WC gives AgAu (No. 123) (1 + 1 superlattice) (remark: doubtful: the k-mesh, or the interpolation on it, may be too coarse) a DOS within ~0.4 eV of EF of 0.266 states/eV per atom.
MACE-MPA-0 (machine-learned potential) gives HfZrTi2N4 (Cm) (1 + 1 superlattice) an atomic volume of 10.9 Å³ per atom.
SevenNet-0 (machine-learned potential) predicts that ordered W0.5Mo0.5Ru3 (No. 187) has an atomic volume of 14.4 Å³ per atom.
revPBE gives ordered Al0.5Ga0.5P (No. 115) (2 + 2 superlattice) a hole effective mass (harmonic mean over directions) of 0.271 mₑ.
PBEsol gives BaSrCd4As4 (No. 164) (1 + 1 superlattice) (remark: doubtful: it includes the strain energy of another functional's geometry) an E_form of -0.61 eV/atom.
PBEsol predicts that TaPbS2 (No. 194) (remark: doubtful) has a DOS within ~0.4 eV of EF of 0.332 states/eV per atom.
vdW-DF-cx gives B2 CuPd (No. 221) (1 + 1 superlattice) an atomic volume of 13.1 Å³ per atom. As measured, CuPd (Pm-3m) has a volume of 13.34 Å³/atom (diffraction).
PBE gives Mg2Zn2SSe2Te (No. 113) (2 + 2 superlattice) an atomic volume of 25.7 Å³ per atom.
r2SCAN gives Hf3Zr3AlSn (No. 148) (2 + 2 superlattice) an E_form of -0.26 eV/atom.
LDA gives TaWN2 (P3m1) an a-axis length of 3.018 Å, a mass density of 13.49 g/cc and a mean nearest-neighbour (NN) distance of nitrogen for a coordination number of 4 of 2.038 Å.
PBEsol predicts that HfZrW2C2 (No. 156) (2 + 2 superlattice) has a mass density of 13.12 g/cc, a ⟨dNN⟩ of 2.176 Å, an a-axis length of 3.104 Å, a unit-cell parameter c of 20.06 Å, a mean nearest-neighbour (NN) distance of hafnium for a coordination number of 3 of 2.238 Å and a mean nearest-neighbour (NN) distance of zirconium for a coordination number of 3 of 2.264 Å.
PBE gives TiAlW4 (Cmmm) (1 + 1 superlattice) a DOS within ~0.4 eV of EF of 0.673 states/eV per atom.
PET-OMAD-S (machine-learned potential) predicts that Ag (No. 225) has an atomic volume of 16.6 Å³ per atom. In the lab, Ag (Fm-3m) shows a volume of 17.06 Å³/atom (diffraction).
MACE-MPA-0 (machine-learned potential) gives KLaTiRuO6 (No. 123) (2 + 2 superlattice) an E_form of -2.52 eV/atom.
r2SCAN+SOC predicts that ordered Hf0.5Zr0.5H2 (No. 166) has a calculated Eg of 0.00 eV.
r2SCAN+D3(BJ) gives an atomically thin sheet of InTe (two layers, turned 180°, Te over Te) a CBM depth below vacuum of 3.86 eV.
HSE06@PBE gives an atomically thin sheet of GaSe an IP of 6.33 eV.
PBE gives Ba2Cd2BiAsF2 (No. 11) (2 + 2 superlattice) a CBM effective mass of 0.22 mₑ.
PET-OMat-S (machine-learned potential) gives SrGaSi (Pmma) (1 + 1 superlattice) an E_form of -0.43 eV/atom.
PBEsol gives Si6GeCSn4 (No. 6) (1 + 1 superlattice) an E_form of 0.25 eV/atom.
GFN1-xTB (tight binding) predicts that TiMoSe4 (No. 187) (remark: doubtful: it relaxed to a cell whose proportions differ from the given one's by over 8%) has a DOS within ~0.4 eV of EF of 0.663 states/eV per atom.
PBEsol predicts that SrMgF4 (No. 123) has an atomic volume of 12.9 Å³ per atom. In experiments on SrMgF4 (P21), the volume is 13.31 Å³/atom (298 K, diffraction).
PET-OMat-S (machine-learned potential) predicts that CoPd2Ni2 (No. 160) has a compression modulus of 181 GPa.
PBE gives ZrSnS3Te (P2) (2 + 2 superlattice) an atomic volume of 34.0 Å³ per atom.
PET-OMat-S (machine-learned potential) gives Cd2MgZnTe4 (I-4) (1 + 1 superlattice) a compression modulus of 36 GPa.
LDA gives an atomically thin sheet of HgGeSe2 (remark: doubtful) an IP of 5.73 eV.
PBEsol predicts that Sc2TaVAl2As2 (No. 6) (2 + 2 superlattice) has a mass density of 6.526 g/cc, a ⟨dNN⟩ of 2.583 Å, an a-axis length of 5.213 Å, a lattice constant b of 3.762 Å, a unit-cell parameter c of 13.64 Å and a conventional unit cell angle β of 90.01 deg.
r2SCAN gives MnPtTeSe (No. 28) (2 + 2 superlattice) a net magnetic moment μ of 0.92 μ_B/atom.
PBE+D3(BJ) gives an atomically thin sheet of HfSeTe (two layers, turned 180°, Te over Te) a DOS within ~0.2 eV of EF of 0.224 states/eV per atom and a bilayer binding energy of 0.418 J m⁻².
PBEsol gives ScInN2 (P3m1) (3 + 3 superlattice) a mass density of 5.420 g/cc, a ⟨dNN⟩ of 2.109 Å, an a-axis length of 3.610 Å, a mean nearest-neighbour (NN) distance of indium for a coordination number of 4 of 2.165 Å and a mean nearest-neighbour (NN) distance of scandium for a coordination number of 4 of 2.099 Å.
WC gives Cd3ZnS2Te2 (No. 6) an E_form of -0.45 eV/atom.
MACE-MPA-0 (machine-learned potential) predicts that Li2CuSb (No. 216) has an E_form of -0.42 eV/atom.